Calculated properties

Formula & Space group & System & lab value & Functional & Remark & Computed E$_{gap}$ [eV] \\
\hline
LuAlB$_{2}$O$_{6}$ & R-3, rhombohedral & biaxial ε$_{∥}$ = +2.4%, (0001) plane & - & DD-r2SCANH & - & 9.1 \\
Ti$_{6}$MnCo & Cmmm, orthorhombic & - & - & PBEsol & - & 0.0 \\
Sn$_{3}$Ti$_{2}$Se$_{7}$Te$_{3}$ & P3m1, trigonal & - & - & HSE06 & - & 0.0 \\
Ag$_{4}$Al$_{3}$GaTe$_{8}$ & Cm, monoclinic & uniaxially strained by -3% along [001] & - & HSE06 & doubtful & 0.3 \\
Ag$_{4}$CuCl$_{5}$ & R3m, rhombohedral & biaxial ε$_{∥}$ = +2.4%, (0001) plane & - & GFN1-xTB (tight binding) & - & 1.9 \\
alpha-CF4 & C2/c & at 4 GPa & - & HSE06+D3 & doubtful: the pseudopotential, basis or grid may have caused an error & 12.6 \\
ZrTiGe$_{2}$O$_{8}$ & I-4, tetragonal & +2.4% biaxial strain in (001), no Poisson relaxation & - & r2SCAN & - & 2.7 \\
ZrNiSi & P-62m, hexagonal & - & - & r2SCAN & - & 0.0 \\
GeC & P6$_{3}$/mmc, hexagonal & uniaxially strained by -3.6% along [0001] & - & HSE06 & - & 0.8 \\
TiNbAs & P4/nmm, tetragonal & - & - & PBEsol & - & 0.0 \\
Ni$_{2}$AgAl$_{4}$ & R3m, rhombohedral & cell parameters taken from Ni$_{2}$CuAl$_{4}$ & - & r2SCAN & - & 0.0 \\
HfRu$_{3}$C & Pm-3m, cubic & +1.6% biaxial strain in (110), no Poisson relaxation & - & OFR2 & - & 0.0 \\
cubic CaSiO$_{3}$ perovskite & Pm-3m, cubic & under 3 GPa & - & HSE06 & - & 6.0 \\
CsLiHg$_{4}$Bi$_{2}$ & P3m1, trigonal & cell parameters taken from CsNa$_{4}$LiBi$_{2}$ & - & HSEsol & - & 0.0 \\
C$_{6}$H$_{4}$BrNO & P2$_{1}$/c, monoclinic & under 6 GPa & - & LDA & - & 2.2 \\
1T-HfSe$_{2}$ & P-3m1, trigonal & - & band gap = 1.13 eV (1T octahedral layered) & HSE06+D3 & - & 1.1 \\
Co2WSi3 & P-4m2 & +0.8% biaxial strain in the (001) plane & - & r2SCANh & - & 0.8 \\
K$_{2}$LiTiCl$_{6}$ & P-3m1, trigonal & - & - & PBEsol0 & - & 3.2 \\
C26H18Se2 & P-1 & at 0.5 GPa & - & HSE06+D3(BJ) & - & 2.6 \\
AgAlIBr$_{3}$ & P1, triclinic & - & - & HSE06 & - & 4.3 \\
ZnCN$_{2}$ & R-3m, rhombohedral & uniaxially strained by +2% along [1-100] & unstrained ZnCN2 (I-42d): band gap = 4.32 eV (indirect gap) & HSE06 & - & 3.3 \\
Cd2ZnS2Te & P3m1 & +1.5% uniaxial strain along [1-100], other dimensions held & - & HSE12s & - & 0.6 \\
MnFePd$_{2}$ & I4/mmm, tetragonal & cell parameters taken from TiFePd$_{2}$ & - & PBEsol+DMFT & - & 0.0 \\
C$_{6}$Cl$_{4}$S$_{4}$ & P2$_{1}$/c, monoclinic & - & - & DD-r2SCANH & - & 3.2 \\
Lu$_{2}$GeSe & R-3m, rhombohedral & - & - & HSE06 & - & 0.0 \\
corundum-type Mg4Ta2O9 & P-3c1 & +0.75% biaxial strain in the (0001) plane & - & PBEsol & - & 4.1 \\
Ge$_{3}$Te$_{4}$ & R-3m, rhombohedral & under 2 GPa & - & r2SCAN+rVV10 & - & 0.0 \\
TiSn$_{2}$S$_{2}$Te$_{2}$Se$_{2}$ & C2/m, monoclinic & biaxial ε$_{∥}$ = -3%, (100) plane & - & rev-vdW-DF2 & - & 0.0 \\
Sn$_{2}$Cd$_{3}$S$_{2}$Se$_{3}$ & R3m, rhombohedral & cell parameters taken from Sn$_{2}$Ge$_{3}$S$_{2}$Se$_{3}$ & - & PBEsol & doubtful: it relaxed to a cell whose proportions differ from the given one's by over 8% & 0.0 \\
WMo$_{2}$SnSe$_{8}$ & P3m1, trigonal & cell parameters taken from WMo$_{2}$VSe$_{8}$ & - & HSE06+D3(BJ) & - & 0.0 \\
orthorhombic BaSi2 & Pnma & - & band gap = 1.3 eV (orthorhombic, BaSi2 type, 300 K, indirect; one of two listed values) & HSE06 & - & 1.4 \\
ScInO$_{3}$ & Pmn2$_{1}$, orthorhombic & - & - & evGW@r2SCAN & - & 4.1 \\